{"formula": "barium monoferrite (BaFe2S4)", "case": "+2.4% biaxial strain in the (001) plane", "xc": "DFT-PBE", "calculated lowest direct bandgap [eV]": 0.806}
{"formula": "rhombohedral TiTaCSi", "sg": "R3m", "xc": "DFT-PBEsol", "density of states within about 0.2 eV of the Fermi energy [states/eV per atom]": 0.588, "⟨v_F⟩ [10⁵ m/s]": 4.352}
{"formula": "orthorhombic PtNiGe2", "sg": "Pmc2_1", "case": "-2.4% uniaxial strain along [010]", "xc": "DFT-PBEsol", "density of states within about 0.2 eV of the Fermi energy [states/eV per atom]": 0.262, "E_strained − E_unstrained [meV/atom]": 3.935, "uniaxial stress (tension positive) [GPa]": -3.437}
{"formula": "monoclinic TiNbMo2N4", "sg": "Cm", "case": "at 1.5 GPa", "xc": "MACE-MPA-0 (machine-learned potential)", "atomic volume [Å³ per atom]": 10}
{"formula": "orthorhombic CaTaNb2O6", "sg": "Amm2", "xc": "SevenNet-l3i5 (machine-learned potential)", "shear modulus (VRH average) [GPa]": 40.50, "Hill-averaged Young's modulus [GPa]": 110.5, "Hill-averaged Poisson ratio": 0.364, "polycrystalline longitudinal elastic wave velocity v_l [km/s]": 5.402, "S-wave velocity of the polycrystalline material [km/s]": 2.498, "θ_D^el [K]": 357.6}
{"formula": "rhombohedral ZrTiN2", "sg": "R-3m", "case": "on the lattice of ZrMoN2", "xc": "DFT-PBE", "density of states within about 0.2 eV of the Fermi energy [states/eV per atom]": 0.415, "⟨v_F⟩ [10⁵ m/s]": 6.307}
{"formula": "monoclinic Cd8S4Se3Te", "sg": "Pm", "xc": "MACE-MPA-0+D3(BJ) (machine-learned potential)", "atomic volume [Å³ per atom]": 28}
{"formula": "cubic BaMoO3", "sg": "Pm-3m", "case": "at 20 GPa", "xc": "LAK", "density of states within about 0.2 eV of the Fermi energy [states/eV per atom]": 0.357}
{"formula": "NiAs-type SnCu", "case": "+2.25% uniaxial strain along [0001], other dimensions held", "xc": "DFT-PBE", "density of states within about 0.2 eV of the Fermi energy [states/eV per atom]": 0.345, "⟨v_F⟩ [10⁵ m/s]": 10.87, "uniaxial stress (tension positive) [GPa]": 2.975}
{"formula": "InAl4GaN6", "sg": "P3m1", "xc": "DFT-PBEsol", "atomic volume [Å³ per atom]": 11}
{"formula": "Sn3SiO8", "sg": "C2/m", "case": "on the lattice of Sn3GeO8", "xc": "GLLB-SC", "calculated VBM–CBM gap [eV]": 2.5}
{"formula": "Ta3MnAl2B", "sg": "Fd-3m", "xc": "DFT-PBE", "largest atomic spin magnetic moment [μB]": 1.260}
{"formula": "tetragonal PZT 50/50", "sg": "P4/mmm", "xc": "DFT-HSE06", "calculated VBM–CBM gap [eV]": 2.8}
{"formula": "ZrNiSi4", "sg": "P2/c", "xc": "PW91", "density of states within about 0.4 eV of the Fermi energy [states/eV per atom]": 0.300}
{"formula": "orthorhombic InB7N8", "sg": "Imm2", "xc": "r2SCAN+rVV10", "density of states within about 0.4 eV of the Fermi energy [states/eV per atom]": 0.039}
{"formula": "NbMo3N4", "sg": "C2/m", "case": "+0.5% biaxial strain in the (010) plane", "xc": "PET-MAD-S 1.6 (machine-learned potential)", "atomic volume [Å³ per atom]": 10}
{"formula": "tetragonal YSi2NbO8", "sg": "I-4m2", "xc": "DFT-r2SCAN", "calculated VBM–CBM gap [eV]": 3.0}
{"formula": "tetragonal Fe8Co7Ni", "sg": "P4/mmm", "case": "-1% biaxial strain in the (001) plane", "xc": "PET-OMat-S (machine-learned potential)", "atomic volume [Å³ per atom]": 11}
{"formula": "tetragonal CuZrTeO6", "sg": "P4_2nm", "xc": "SevenNet-0+D3(BJ) (machine-learned potential)", "lowest Γ-point phonon frequency excluding acoustic modes (imaginary reported as negative) [1/cm]": 47.99}
{"formula": "cubic cesium cadmium chloride", "sg": "Pm-3m", "case": "-1.5% biaxial strain in the (001) plane", "xc": "r2SCAN+D3(BJ)", "atomic volume [Å³ per atom]": 28, "experiment": "unstrained CsCdCl3 (Pm-3m): volume 28.12 Å³/atom (diffraction)"}
{"formula": "rhombohedral InGa4AlP6", "sg": "R3", "case": "-2% biaxial strain in the (0001) plane", "xc": "HSE06@PBE", "calculated VBM–CBM gap [eV]": 2.0}
{"formula": "hexagonal HfZrN2", "sg": "P-6m2", "case": "P-6m2 order with 50% unlike pairs", "xc": "DFT-PBEsol", "unit-cell edge length a [Å]": 3.142, "unit-cell edge length c [Å]": 21.65, "mass per unit volume [g/cc]": 10.68, "average nearest-neighbor distance ⟨d_NN⟩ [Å]": 2.256}
{"formula": "cubic cesium lead iodide", "sg": "Pm-3m", "case": "on the lattice of CsPbBr3", "xc": "MACE-MPA-0 (machine-learned potential)", "bulk modulus B [GPa]": 31, "experiment": "unstrained CsPbI3 (Pnma): bulk modulus 14 GPa (powder, synchrotron XRD in a diamond anvil cell)"}
{"formula": "trigonal TaNbN", "sg": "P3m1", "xc": "PET-OMAD-S (machine-learned potential)", "remark": "without LO-TO splitting", "maximum zone-center phonon frequency (no LO-TO splitting) [1/cm]": 571}
{"formula": "monoclinic Cu2PbO2", "sg": "C2/c", "case": "+2.25% shear strain between [001] and [010]", "xc": "mBJ", "hole conductivity effective mass (directional harmonic mean) [m_e]": 2.305}
{"formula": "tin monoxide", "case": "2D form", "xc": "DFT-PBEsol", "remark": "without LO-TO splitting", "maximum zone-center phonon frequency (no LO-TO splitting) [1/cm]": 523}
{"formula": "rhombohedral V2IrNiSi2", "sg": "R3m", "xc": "SCAN", "magnetic moment per atom [μ_B/atom]": 0.2}
{"formula": "Ba3Sn2As4", "sg": "P21/c", "case": "+3.6% uniaxial strain along [001]", "xc": "DFT-PBEsol", "hole conductivity effective mass (directional harmonic mean) [m_e]": 1.409}
{"formula": "2H-SiC", "sg": "P63mc", "case": "started as wurtzite", "xc": "non-SCC DFTB (tight binding)", "atomic volume [Å³ per atom]": 11, "experiment": "volume 10.34 Å³/atom (diffraction)"}
{"formula": "trigonal Pt3TeSe5", "sg": "P3m1", "case": "+1.6% biaxial strain in the (0001) plane", "xc": "rev-vdW-DF2", "remark": "doubtful", "density of states within about 0.2 eV of the Fermi energy [states/eV per atom]": 0.362}
{"formula": "tetragonal Sr2ZrHfO6", "sg": "P4mm", "xc": "MACE-MPA-0 (machine-learned potential)", "lowest Γ-point phonon frequency excluding acoustic modes (imaginary reported as negative) [1/cm]": 40.45}
{"formula": "orthorhombic AlBN2", "sg": "Pmm2", "case": "at 3 GPa", "xc": "rVV10", "atomic volume [Å³ per atom]": 11}